Simulation summary

* Ge3Si (Pmma): DFT (r2SCAN) energy of formation 0.0 eV per atom
* hexagonal antiperovskite Ba3NBi: PET-OMAD-S+D3(BJ) (machine-learned potential) energy of formation -0.9 eV per atom
* In2Ga2PAs3 (P3m1): GW (G0W0@r²SCAN) calculated band gap 0.5 eV
* LiRuBr6 (R-3): DFT (PBEsol) (remark: not the ground state; doubtful) energy of formation -0.6 eV per atom
* stannite-type Cu2CdGeTe4, pressure: 1.5 GPa: MACE-MPA-0+D3(BJ) (machine-learned potential) volume 28 Å³ per atom
* beta-BeO, +1.5% strain applied along the [100] axis: r²SCAN+D3(BJ) static permittivity 7 [experiment: unstrained BeO (P63mc): static permittivity 6.6]
* Lu4PdPt3P4 (Fmm2): SevenNet-0 (machine-learned potential) highest zone-centre vibration of the computed cell 330.7 cm⁻¹, energy of mixing from LuPtP and LuPdP in the P-6m2 structure -2.676 meV/atom
* Mg4STe3 (Cm): DFT (PBEsol) energy of formation -0.9 eV per atom
* La3SbBiAs (C2/c): PET-OMat-S (machine-learned potential) transverse speed of sound in a polycrystal 2.048 km/s, elastic Debye temperature 209.8 K
* IrSi (P2_1/c): DFT (r2SCAN) density 13.26 g/cm³, mean distance to the nearest neighbour 2.395 Å, lattice constant a 4.604 Å, lattice constant b 4.537 Å, lattice constant c 5.762 Å, β of the conventional cell 113.5 ° [experiment: IrSi (Pnma): density 13.065 g/cm³ (X-ray)]
* MnGaGe (P4/nmm): r²SCAN+SOC net moment 1.0 μB per atom [experiment: net moment 0.553 μB/atom (at 4.2 K, from the saturation magnetisation)]
* Ca2Ge4AsP3 (Pm): hybrid DFT (HSE06) density of states within about 0.2 eV of the Fermi level 0.048 states/eV per atom
* Pb2HfSnO6 (Imm2): RS-DDH+SOC calculated smallest direct gap 3.192 eV
* Ca2Pt3Ag (R-3m): mBEEF energy of formation -0.8 eV per atom
* KCdBiCl6 (P312): DFT (r2SCAN) calculated band gap 4.4 eV
* Al5N2P2Sb (R3m), +0.75% uniaxial strain along [11-20]: DFT (r2SCAN) lattice constant a 3.595 Å, lattice constant c 46.36 Å, density 3.310 g/cm³, mean distance to the nearest neighbour 2.116 Å, shortest distance from Al to its first shell of neighbours 1.859 Å, longest distance from Al to its first shell of neighbours 2.355 Å
* CsSbF6 (Fm-3m): hybrid DFT (HSE06) energy of formation -2.7 eV per atom
* Al5As2Bi3 (R3m): DFT (PBEsol) lowest optical phonon at the zone centre (negative if imaginary) 26.70 cm⁻¹
* AuCN (P6mm): sX-LDA lowest optical phonon at the zone centre (negative if imaginary) 221.9 cm⁻¹
* Y6PO12 (R-3): DFT (r2SCAN) density 5.140 g/cm³, mean distance to the nearest neighbour 2.009 Å, lattice constant a 9.611 Å, lattice constant c 9.164 Å, mean distance from the P site to its 6 nearest neighbours 1.749 Å
* CdZn3STe3 (Amm2): DFT (r2SCAN) volume 28 Å³ per atom
* β-Si3N4 (P63/m), +0.5% biaxial strain in the (0001) plane: DFT (PBEsol) calculated smallest direct gap 4.432 eV [experiment: unstrained Si3N4 (cubic spinel, Fd-3m): band gap 4.8 eV (powder, soft X-ray absorption and emission spectroscopy)]
* TiSiC2 (P3m1), at 12 GPa: hybrid DFT (HSE06) calculated smallest direct gap 1.643 eV
* Cu4ZrS4 (I-42m): DFT (r2SCAN) calculated band gap 1.9 eV